Compound, Space group, System, Functional, Volume [Å³/atom], experiment
rhombohedral Tl₃SbO₃, R3m, -, DFT (PBEsol), 20.5, -
trigonal NbMoN₂, P-3m1, -, PET-OMat-S (machine-learned potential), 10.6, -
rhombohedral Y₂ScGaO₆, R3, -, DFT (r2SCAN), 12.6, -
hexagonal Y₂CrCoO₆, P-6m2, -, MACE-MPA-0 (machine-learned potential), 12.7, -
InBP2, R3m, -, DFT (PBEsol), 17.8, -
orthorhombic ScTaO₄, Cmc2₁, -, DFT (PBE), 13.1, -
monoclinic BaSrHfZrO₆, P2/m, at a pressure of 8 GPa, MACE-MPA-0+D3(BJ) (machine-learned potential), 13.8, -
cubic Ir₃MgN, Pm-3m, -, DFT (PBE), 13.8, -
monoclinic Sc₂GeSiO₇, Cm, at a pressure of 4 GPa, rigid-ion Morse (force field), 11.8, -
rhombohedral Li₂NbSbO₆, R3, -, DFT (PBEsol), 11.2, -
wurtzite HgTe, P63mc, started as Cmc21, DFT (PBEsol), 34.6, HgTe (F-43m): volume 34.01 Å³/atom (diffraction)
monoclinic ordered Ge₀.₂₅Sn₀.₇₅O₂, P2/m, -, PET-OMat-S (machine-learned potential), 11.9, -
orthorhombic PdNi₃GeSi, Pmma, at a pressure of 4.5 GPa, PET-OMat-S (machine-learned potential), 12.2, -
trigonal PdMoTe₄, P-3m1, at a pressure of 0.5 GPa, DFT-LDA, 24.3, -
monoclinic ZrCo₂NiGe₄, Pm, -, DFT (PBE), 15.3, -
trigonal ZnMnS₂, P3m1, -, DFT (PBE), 21.3, -